Simulation summary

Task: estimate the optPBE-vdW result for SrCdSi [P63/mmc] (remark: without LO-TO splitting).
Answer: maximum zone-center phonon frequency (no LO-TO splitting) 262 cm-1

Task: estimate the GGA-PBEsol result for Cr3Si-type Nb$_{3}$Sb (+2.4% biaxial strain in the (110) plane, other dimensions held).
Answer: electron-phonon coupling strength λ 0.341 and electron mean free path (EMFP) at 300 K 4.825 nm
In experiments on unstrained Nb3Sb (A15, Pm-3n), the electron–phonon coupling constant is 0.3.

Task: estimate the DFT-LDA result for TiNi$_{4}$Ga [Cmmm] (on the lattice of ScNi4Ga).
Answer: calculated bandgap 0.0 eV

Task: estimate the PET-MAD-S 1.6+D3(BJ) (machine-learned potential) result for PS [C2/c] (at 1 GPa) (remark: doubtful: it relaxed to a cell whose proportions differ from the given one's by over 8%).
Answer: mean atomic volume 22 Å³/atom
As measured, PS (C2/c) at ambient pressure has a volume of 23.57 Å³/atom (diffraction).

Q: What does DFT-LDA give for Mo$_{3}$S$_{3}$Se$_{2}$Te [P3m1] (remark: doubtful: it includes the strain energy of another functional's geometry)?
A: The E$_{form}$ is -0.6 eV/atom.

Task: estimate the DFT-LDA result for Mo$_{2}$PtCu [Pmm2].
Answer: DOS near E$_{F}$ (about ±0.2 eV) 0.610 states/eV per atom and average Fermi velocity 3.736 10⁵ m/s

Task: estimate the rVV10 result for Ga$_{4}$Se$_{3}$S [Cm].
Answer: E$_{form}$ -0.6 eV/atom

Q: What does HISS give for ThSiSe [I4/mmm]?
A: The calculated bandgap is 0.0 eV.

Q: What does HSE06 hybrid DFT give for TaRhPtZn [I$\bar{4}$m2]?
A: The lowest Γ-point phonon frequency excluding acoustic modes (imaginary reported as negative) is 131.6 cm-1.

Q: What does rigid-ion Morse (force field) give for BaSiO$_{3}$ [P2$_{1}$2$_{1}$2$_{1}$]?
A: The mean atomic volume is 16 Å³/atom.

Q: What does HSE06 hybrid DFT give for ZrPdAg [I4mm] (remark: doubtful: it includes the strain energy of another functional's geometry)?
A: The E$_{form}$ is -0.5 eV/atom.

Q: What does r2SCAN meta-GGA give for ScPt$_{2}$Zn [I4/mmm] (-2.25% uniaxial strain along [100])?
A: The lowest Γ-point phonon frequency excluding acoustic modes (imaginary reported as negative) is 101.5 cm-1.

Q: What does PET-OMAD-S+D3(BJ) (machine-learned potential) give for Cd$_{2}$Zn$_{3}$SeTe$_{4}$ [R3m] (remark: without LO-TO splitting)?
A: The maximum zone-center phonon frequency (no LO-TO splitting) is 209 cm-1.

Q: What does MACE-MPA-0 (machine-learned potential) give for InAl$_{3}$P$_{2}$As$_{2}$ [Cm]?
A: The E$_{form}$ is -0.5 eV/atom.

Task: estimate the r2SCAN meta-GGA result for NaAg$_{3}$ZrTe$_{4}$ [P$\bar{4}$3m].
Answer: calculated bandgap 1.9 eV

Task: estimate the r2SCAN meta-GGA result for Ba$_{3}$CdO$_{4}$ [Cmmm].
Answer: mean atomic volume 19 Å³/atom

Task: estimate the PET-OMAD-S (machine-learned potential) result for K$_{2}$PdH$_{6}$ [Fm$\bar{3}$m].
Answer: bulk modulus K 16 GPa

Q: What does HSE06 hybrid DFT give for K2AgRhH6 [P-3m1] (remark: without LO-TO splitting)?
A: The maximum zone-center phonon frequency (no LO-TO splitting) is 1866 cm-1.

Task: estimate the r²SCAN+D3(BJ) result for BiAs$_{3}$S$_{2}$Te$_{4}$ [R3m] (on the lattice of BiSb3S2Te4) (remark: without LO-TO splitting).
Answer: maximum zone-center phonon frequency (no LO-TO splitting) 224 cm-1

Q: What does GGA-PBEsol give for CaMgRh$_{2}$C$_{2}$ [Fmmm]?
A: The volumetric mass density is 5.587 g/cm³, the mean nearest-neighbor separation is 2.062 angstrom, the length of lattice vector a is 7.612 angstrom, the b is 7.619 angstrom, the c is 12.06 angstrom and the avg. NN distance at the C site (2 neighbors) is 1.906 angstrom.

Task: estimate the r2SCAN meta-GGA result for TiSiC$_{2}$ [P$\bar{4}$m2] (at 10 GPa).
Answer: length of lattice vector a 3.138 angstrom, c 4.551 angstrom, volumetric mass density 3.704 g/cm³, mean nearest-neighbor separation 1.910 angstrom, smallest first-neighbour distance of silicon 1.881 angstrom and longest Si bond length in the first coordination shell 1.881 angstrom

Q: What does PET-OMAD-S+D3(BJ) (machine-learned potential) give for Sr$_{2}$ZnPBi [P2$_{1}$/m]?
A: The mean atomic volume is 28 Å³/atom.

Q: What does HISS give for Sn$_{3}$Pb$_{2}$Si$_{3}$ [Amm2]?
A: The mean atomic volume is 30 Å³/atom.

Task: estimate the r2SCAN meta-GGA result for Cd$_{4}$SnSe$_{5}$ [Imm2].
Answer: hole effective mass m$_{h}$* harmonically averaged over directions 2.277 m₀